{"formula": "trigonal palladium disulfide", "sg": "P3̄m1, trigonal", "xc": "DFT-PBEsol", "remark": "doubtful: it includes the strain energy of another functional's geometry", "formation energy per atom [eV/atom]": -0.32, "experiment": "PdS2 (Pbca): formation enthalpy = -19.4 kcal/mol, or -0.28 eV/atom (298 K)"}
{"formula": "trigonal CdSiNSb", "sg": "P3m1, trigonal", "xc": "DFT-PBE", "lowest Γ-point phonon frequency excluding acoustic modes (imaginary reported as negative) [1/cm]": 66.53}
{"formula": "tetragonal ordered Cs₀.₆Na₀.₄Cl", "sg": "P4/mmm, tetragonal", "xc": "DFT-PBE", "remark": "doubtful", "hole effective mass (harmonic mean over directions) [m0]": 1.977}
{"formula": "hexagonal Sc₂GaAlO₆", "sg": "P6̄m2, hexagonal", "case": "ε = +1.6% along [0001], all other strain components zero", "xc": "hybrid DFT (HSE06)", "computed bandgap energy [eV]": 4.86}
{"formula": "beta-gallium monoselenide", "xc": "PBE+D3(BJ)", "G_VRH [GPa]": 18.77, "isotropic Young's modulus in the Voigt–Reuss–Hill (VRH) scheme [GPa]": 46.80, "elastic constant C11 [GPa]": 92.43, "elastic constant C12 [GPa]": 23.79, "elastic constant C13 [GPa]": 9.64}
{"formula": "trigonal ordered Cd₀.₅Zn₀.₅Te", "sg": "P3m1, trigonal", "xc": "DFT (LDA)", "lowest Γ-point phonon frequency excluding acoustic modes (imaginary reported as negative) [1/cm]": 30.07}
{"formula": "triclinic Ga₈SnGeO₁₆", "sg": "P1̄, triclinic", "case": "under biaxial strain of -1% in the (010) plane", "xc": "HSE06@PBE", "computed bandgap energy [eV]": 4.06}
{"formula": "Sb4SSe2Te3", "sg": "Cm", "xc": "PET-OMAD-S+D3(BJ) (machine-learned potential)", "volume [A^3/atom]": 26.7}
{"formula": "orthorhombic CoZrH₃", "sg": "Cmcm, orthorhombic", "xc": "rev-vdW-DF2", "average DOS within approximately ±0.2 eV of the Fermi level [states/eV per atom]": 0.467, "spin polarization near the Fermi level [%]": 1.75}
{"formula": "tetragonal Ag₂PbSnSe₄", "sg": "I4̄, tetragonal", "case": "[110], [001] shear strain component = +1.12%", "xc": "DFT-PBE", "strain energy [meV atom⁻¹]": 0.004, "tangential stress [GPa]": 0.009}
{"formula": "ScLa2AlO6", "sg": "R3", "xc": "HSE03", "computed direct band gap [eV]": 5.337}
{"formula": "rhombohedral Hg₃Al₂S₆", "sg": "R3, rhombohedral", "xc": "DFT-PBEsol", "formation energy per atom [eV/atom]": -0.56}
{"formula": "NbCrN2", "sg": "Pmm2", "xc": "PET-OMat-S (machine-learned potential)", "volume [A^3/atom]": 9.6}
{"formula": "rhombohedral MgZn₃SnO₆", "sg": "R3m, rhombohedral", "case": "uniaxial strain ε = -1% along [11̄00]", "xc": "DFT-PBE", "mean transverse strain ε_trans [%]": 0.396}
{"formula": "CoMo", "sg": "Pm-3m", "xc": "MACE-MPA-0 (machine-learned potential)", "remark": "not the ground state", "volume [A^3/atom]": 13.3}
{"formula": "monoclinic RuPtNi₂Si₄", "sg": "Pm, monoclinic", "xc": "SevenNet-l3i5 (machine-learned potential)", "formation energy per atom [eV/atom]": -0.60}
{"formula": "MoSnS4", "case": "sheet, on the lattice of ZrSnS4", "xc": "hybrid DFT (HSE06)", "remark": "doubtful: this k-mesh is coarse for a metal", "work function φ [eV]": 6.05}
{"formula": "tetragonal Pb₂HfNbO₆", "sg": "P4/mmm, tetragonal", "case": "uniaxial strain ε = -3% along [100]", "xc": "DFT-PBEsol", "average DOS within approximately ±0.2 eV of the Fermi level [states/eV per atom]": 0.340}
{"formula": "AlBNP", "sg": "P3m1", "case": "+2% biaxial strain in the (0001) plane", "xc": "HSE06@PBE", "computed direct band gap [eV]": 2.015}
{"formula": "rhombohedral CuAgTa₂O₆", "sg": "R32, rhombohedral", "xc": "DFT-PBE", "formation energy per atom [eV/atom]": -2.04}
{"formula": "rhombohedral TaWC₂", "sg": "R3̄m, rhombohedral", "xc": "DFT-PBE", "computed bandgap energy [eV]": 0.00}
{"formula": "monoclinic ordered Ge₀.₅Si₂.₅N₄", "sg": "Pm, monoclinic", "case": "under biaxial strain of -3.6% in the (001) plane", "xc": "GFN1-xTB (tight binding)", "electron effective mass m* [m0]": 0.76}
{"formula": "B2 TiPt", "sg": "Pm3̄m, cubic", "xc": "EAM (force field)", "G_VRH [GPa]": 27.62, "isotropic Young's modulus in the Voigt–Reuss–Hill (VRH) scheme [GPa]": 78.60, "elastic constant C11 [GPa]": 173.5, "elastic constant C12 [GPa]": 167.7, "elastic constant C44 [GPa]": 78.65, "Poisson's ratio (Voigt–Reuss–Hill average)": 0.423}
{"formula": "trigonal TaReS₃Se", "sg": "P3m1, trigonal", "xc": "PET-OMat-S (machine-learned potential)", "remark": "doubtful: it includes the strain energy of another functional's geometry", "formation energy per atom [eV/atom]": -0.61}
{"formula": "orthorhombic Sn₂ZnO₃", "sg": "Cmm2, orthorhombic", "case": "at 6 GPa", "xc": "r2SCAN+D3(BJ)", "lattice parameter a [Å]": 5.276, "b-axis lattice constant [Å]": 15.84, "c lattice constant [Å]": 4.241, "mass density [g/cm³]": 6.575, "average nearest-neighbor distance [Å]": 2.052, "shortest Sn–neighbor distance in the first coordination shell [Å]": 2.167}
{"formula": "tetragonal ZrSnS₄", "sg": "I4̄, tetragonal", "xc": "PBE0@PBE", "computed bandgap energy [eV]": 3.16}
{"formula": "SiGe", "sg": "I-4m2", "xc": "DFT (r2SCAN)", "compression modulus [GPa]": 86}
{"formula": "tetragonal potassium chloropalladite", "sg": "P4/mmm, tetragonal", "case": "(001) in-plane biaxial strain of +1.5%, no out-of-plane cell relaxation", "xc": "SCAN", "strain energy [meV atom⁻¹]": 1.091, "average in-plane normal stress (+ tensile, − compressive) [GPa]": 0.561}
{"formula": "trigonal CdZnSSe", "sg": "P3m1, trigonal", "xc": "GW (G0W0@PBE)", "computed direct band gap [eV]": 1.905, "experiment": "Cd0.5Zn0.5S0.5Se0.5 (wurtzite, P63mc): band gap = 2.43 eV (film, 300 K, optical transmission)"}
{"formula": "InSbSeTe₂", "case": "2D sheet", "xc": "DFT-PBEsol", "computed direct band gap [eV]": 0.652}
{"formula": "orthorhombic ordered Hf₀.₂₅Ti₀.₇₅O₂", "sg": "Immm, orthorhombic", "case": "(001) in-plane biaxial strain of +2.25%, no out-of-plane cell relaxation", "xc": "GFN1-xTB (tight binding)", "hole effective mass (harmonic mean over directions) [m0]": 0.821, "strain energy [meV atom⁻¹]": 11.14, "average in-plane normal stress (+ tensile, − compressive) [GPa]": 7.670}
{"formula": "rhombohedral YAlB₂N₄", "sg": "R3m, rhombohedral", "xc": "vdW-DF-C09", "remark": "doubtful: it includes the strain energy of another functional's geometry", "formation energy per atom [eV/atom]": -0.98}